Computed values

anti-CdCl2-type Cs2O [R-3m] / DFT (PBEsol) / a: 4.125 Å / lattice constant c: 20.65 Å / ρ: 4.614 g/cm^3 / mean NN distance: 2.820 Å / mean interatomic distance between cesium and its 3 nearest neighbouring atoms: 2.820 Å [expt.: a = 4.256, c = 18.99 Å (X-ray powder diffraction), density 4.69 g/cm³ (CdCl2 type, pycnometric)]
HgSiN$_2$ [R3m], Ga$_{\mathrm{Si}}$ defect, 1 in 7 / SCAN (remark: doubtful: the average over energy may be far from the value at the Fermi level itself, and can even change the other way) / density of states within about 0.4 eV of the Fermi energy: 0.184 states/eV per atom
NiBNBi [P4/nmm], ultrathin sheet, 1 layer / PBE+D3(BJ) / mean NN distance: 1.882 Å / distance between the outermost atomic planes: 5.173 Å / a: 3.620 Å
hexagonal B$_{4}$Ir$_{6}$LuY [No. 191] / SevenNet-l3i5 (machine-learned potential) / V/N: 13.5 Å³ per atom
MgAg intermetallic [R$\bar{3}$m], (10$\bar{1}$0) face, 3.5 Å film / DFT (PBEsol) / mean NN distance: 2.777 Å / film thickness measured between the outermost atomic centers: 2.533 Å / separation of the closest pair of atoms: 2.755 Å
rutile chromium(IV) oxide, (100) face, 4.4 Å film / DFT (PBE) / work function φ: 5.89 eV
SiGe [Iba2], Ge$_{\mathrm{i}}^{×}$ defect, 32-atom cell / DFT (PBEsol) / maximum atomic displacement in the host lattice: 0.912 Å
Co1 Fe1 Te2, nanosheet, in-plane strain εxx = εyy = +0.75% / DFT (PBEsol) (remark: doubtful) / density of states within about 0.4 eV of the Fermi energy: 0.854 states/eV per atom
Y2ZnHg [Fm-3m] / DFT-LDA (remark: doubtful: it includes the strain energy of another functional's geometry) / ΔE$_{mix}$ vs. Pm$\bar{3}$m YZn and Pm$\bar{3}$m YHg: 6.942 meV per atom
hafnium zirconium titanium hydride (Hf$_2$ZrTi$_3$H$_6$) [Pm] / SevenNet-l3i5 (machine-learned potential) / B$_0$: 128 GPa
MgZn$_2$SiO$_5$ [P4/nmm] / DFT (PBE) / V/N: 10.9 Å³ per atom
MgZnSn4O10 [Amm2] / DFT (PBE) / calculated width of the largest electronic gap close to E$_F$: 1.286 eV / calculated energy separation between the highest filled and lowest empty states: 1.286 eV
IrCo$_2$ intermetallic [C2/c], (001) face, 8.3 Å film / DFT (PBE) / mean NN distance: 2.514 Å / film thickness measured between the outermost atomic centers: 6.232 Å / separation of the closest pair of atoms: 2.498 Å
Si$_2$CO$_6$ [C2], H$_{\mathrm{i}}^{×}$ defect, 36-atom cell / RPBE / calculated width of the largest electronic gap close to E$_F$: 2.943 eV / calculated energy separation between the highest filled and lowest empty states: 1.953 eV
In3GaAlP4As [Cm] / DFT-LDA (remark: doubtful: it includes the strain energy of another functional's geometry) / formation energy from the elements: -0.31 eV atom⁻¹
Cu2TlTe2 [I4/mmm] / DFT (PBE) / V/N: 25.4 Å³ per atom
manganese niobium arsenide (MnNbAs$_2$) [P$\bar{3}$m1], (11$\bar{2}$0) face, 5.1 Å film / DFT (PBEsol) / surface energy: 1.63 J/m^2
Pb4S3Se [R-3m], (11-20) surface, 10.7 Å film / HSE06 hybrid DFT / conduction band minimum below the vacuum level: 4.08 eV
Cu2GaAlO4 [P-3m1], Si substituting for Al, 1 in 4 / DFT (PBEsol) / a: 2.894 Å / lattice constant c: 11.51 Å / average distance from the dopant site to its 6 nearest neighbors: 1.835 Å / lattice volume change on a per-atom basis: 0.087 %
Mo1 Re3 S4 Te4 [R3m], neutral sulfur on the rhenium site, 48-atom host supercell / r2SCAN meta-GGA / average outward displacement of the defect's nearest neighbors: -0.132 Å / maximum atomic displacement in the host lattice: 0.226 Å
gallium scandium aluminum nitride (GaScAl$_2$N$_4$) [Pm] / PET-OMat-S (machine-learned potential) / polycrystalline shear modulus in the Voigt-Reuss-Hill approximation: 85.21 GPa / E$_{VRH}$: 218.5 GPa / maximum zone-centre phonon frequency ω$_{max}$ of the modelled cell: 737.4 cm⁻¹
cadmium hafnate [R32], Hf$_{\mathrm{Cd}}^{×}$ defect, 30-atom cell / HSE06@PBE / calculated width of the largest electronic gap close to E$_F$: 2.343 eV / calculated energy separation between the highest filled and lowest empty states: 0.776 eV
TiN [I4/mmm], neutral N interstitial, under -4.5% of biaxial strain in the (001) plane, 32-atom cell / DFT-LDA / density of states within about 0.4 eV of the Fermi energy: 0.334 states/eV per atom
indium gallium nitride (In$_5$GaN$_6$) [P31m], Zn$_{\mathrm{In}}$ defect (site 2 of 2), 1 in 15 / r2SCAN meta-GGA / substitution energy E$_{sub}$: 1.62 eV